CaMn2O4 marokite: theory against experiment

Volume. In the lab it is 10.82 Å³/atom (20 K, diffraction), 10.91 Å³/atom (300 K, diffraction) and 10.89 Å³/atom (293 K, diffraction). Calculations give 10.73 Å³/atom with r²SCAN+D3, 10.12 Å³/atom with DFT (LDA), 10.61 Å³/atom with HSE06+D3, 10.94 Å³/atom with optB88-vdW, 10.95 Å³/atom with revPBE+D3, 10.71 Å³/atom with r²SCAN+rVV10, 11.3 Å³/atom with B3LYP, 10.85 Å³/atom with DFT (r2SCAN), 11.2 Å³/atom with rVV10, 11.26 Å³/atom with DFT-PBE, 10.62 Å³/atom with DFT-PBEsol, 10.93 Å³/atom with PBE0, 10.93 Å³/atom with hybrid DFT (HSE06) and 10.84 Å³/atom with revTPSS.

Density. Experiment gives 4.64 g/cm³ (marokite, measured specific gravity) and 4.63 g/cm³ (marokite, calculated from X-ray cell). Calculations give 4.7 g/cm³ with r²SCAN+U+rVV10, 4.68 g/cm³ with DFT (r2SCAN), 4.64 g/cm³ with r²SCAN+U and 4.64 g/cm³ with hybrid DFT (HSE06).

Néel temperature. Measurements give 225 K (orthorhombic). Calculations give 148 K with r²SCAN+U fit to orders, Monte Carlo.